We ran PBEsol+D3(BJ) on chalcopyrite AgInTe2 and found that its V/N is 32 A^3/atom. Experiment gives it a volume of 33.02 Å³/atom (diffraction).

When chalcopyrite MgN2Si (I-42d) (at p = 20 GPa) is calculated with HSE06, the calculated bandgap is 5.0 eV. Experimentally, MgN2Si (wurtzite-type superstructure, orthorhombic, Pna21) at ambient pressure has a band gap of 5.6 eV (powder, X-ray absorption and emission spectroscopy).

When Hg2SSe4TeZn4 (C2) is calculated with HISS, the calculated bandgap is 1.7 eV.

When Cd2Hg3STe4 (Cm) is calculated with Stillinger-Weber (force field) (remark: without LO-TO splitting), the ω_max(Γ) is 328 cm-1.

When Cu2Ga2MgTi (P-3m1) is calculated with r2SCAN+D3(BJ)-ATM+SOC, the calculated bandgap is 0.0 eV.

When Ca3HfSb6Zr2 (Cm) is calculated with r2SCAN+rVV10 (remark: doubtful: it includes the strain energy of another functional's geometry), the formation energy per atom is -0.9 eV/atom.

When Hg3SeTe3Zn (R3m) is calculated with r2SCAN, the V/N is 32 A^3/atom.

When As3Rh4SbSe4 (R3) is calculated with r2SCAN, the V/N is 18 A^3/atom.

We ran GFN1-xTB (tight binding) on Ga5As4Sb (R3m) (remark: without LO-TO splitting) and found that its ω_max(Γ) is 244 cm-1.

We ran r2SCAN on MgSe2Te3Zn4 (P1) and found that its average nearest-neighbor distance around Te (CN = 4) is 2.673 Å.

We ran r2SCAN on Pb2Sn2HgSe5 (Cm) and found that its D_calc is 7.257 g/cc, its mean NN distance is 2.773 Å, its lattice constant a is 7.586 Å, its cell parameter along the b axis is 4.334 Å, its c-axis length is 17.38 Å and its interaxial angle β in the conventional cell is 92.44 degrees.

We ran SCAN on AsCu2LaP (I4mm) and found that its density of states within about 0.2 eV of the Fermi energy is 0.314 states/eV per atom.